DFT results

When trigonal WMoSi2C4 (#156) (biaxially strained by -1% in the (0001) plane) is calculated with GGA-PBEsol, the lattice constant a is 3.060 Å, the lattice constant c is 11.09 Å, the density is 7.092 g/cm³, the mean distance to the nearest neighbour is 1.911 Å, the shortest distance from W to its first shell of neighbours is 2.005 Å and the longest distance from W to its first shell of neighbours is 2.097 Å.

We ran GGA-PBEsol on rhombohedral CdHgSSe (#160) (ε = +2.4% along [0001], all other strain components zero) and found that its lowest optical phonon at the zone centre (negative if imaginary) is 30.04 cm⁻¹.

When tetragonal Na3Hg (#139) is calculated with GGA-PBEsol, the density of states within about 0.2 eV of the Fermi level is 0.419 states/eV per atom and the mean Fermi velocity is 7.994 10⁵ m/s.

When cubic PbTiO3 is calculated with r²SCAN, the lattice constant a is 3.940 Å, the density is 8.231 g/cm³ and the mean distance to the nearest neighbour is 2.133 Å. In the lab, it shows a = 3.97 Å (cubic). In the lab, PbTiO3 (tetragonal, P4mm) shows a density of 7.94 g/cm³ (calculated from crystal structure).

We ran GGA-PBEsol on hexagonal TiO2 (#181) and found that its volume is 19.7 Å³ per atom. When TiO2 (P42/mnm) is measured, the volume is 10.39 Å³/atom (diffraction).

We ran PBE+D3(BJ) on rhombohedral SbFeNAs (#160) (remark: doubtful) and found that its density of states within about 0.2 eV of the Fermi level is 0.575 states/eV per atom and its mean Fermi velocity is 5.882 10⁵ m/s.

When triclinic PtPb3P2 (#1) is calculated with r²SCAN, the density is 9.499 g/cm³, the mean distance to the nearest neighbour is 2.538 Å, the lattice constant a is 5.715 Å, the lattice constant b is 6.298 Å, the lattice constant c is 9.178 Å and the mean distance from the Pb site to its 4 nearest neighbours is 2.820 Å.

We ran GGA-PBEsol on orthorhombic Ba2SnTiO6 (#38) and found that its volume is 13.6 Å³ per atom.

We ran GGA-PBE on cubic Pb2ZrFeO6 (#225) (remark: doubtful) and found that its density of states within about 0.2 eV of the Fermi level is 0.374 states/eV per atom, its spin polarisation near the Fermi level is -99.97 % and its largest spin moment on one atom is 1.553 μB.

When tetragonal SrTiO3 (#99) is calculated with LAK, the volume is 12.3 Å³ per atom. In experiments on SrTiO3 (Pm-3m), the volume is 11.91 Å³/atom (diffraction).

We ran GGA-PBEsol on Pd5CdAs (P4/mmm) and found that its computed band gap is 0.00 eV.

We ran PBE+U on triclinic K3MnF6 (#2) and found that its magnetic moment is 0.40 μB per atom.

When trigonal In2GaP3 (#156) is calculated with B3PW91, the computed band gap is 1.67 eV.

We ran PET-MAD-S 1.6 (machine-learned potential) on orthorhombic NbZr2O6 (#71) (under biaxial strain of -2.4% in the (001) plane, other dimensions fixed) and found that its energy relative to the unstrained cell is 25.38 meV/atom and its mean in-plane stress, positive in tension is -16.59 GPa.

We ran rev-vdW-DF2 on hexagonal ScBN2 (#187) and found that its density is 3.174 g/cm³, its mean distance to the nearest neighbour is 1.857 Å, its lattice constant a is 3.217 Å, its lattice constant c is 4.891 Å and its mean distance from the Sc site to its 3 nearest neighbours is 1.857 Å.

We ran DFT-LDA on zincblende ZnS (#216) (under biaxial strain of -3.6% in the (001) plane, other dimensions fixed) (remark: without LO-TO splitting) and found that its highest zone-center phonon is 340 cm⁻¹. Measurements on unstrained ZnS (F-43m) find a highest zone-centre phonon of 276.9 cm⁻¹ (inelastic neutron scattering at room temperature).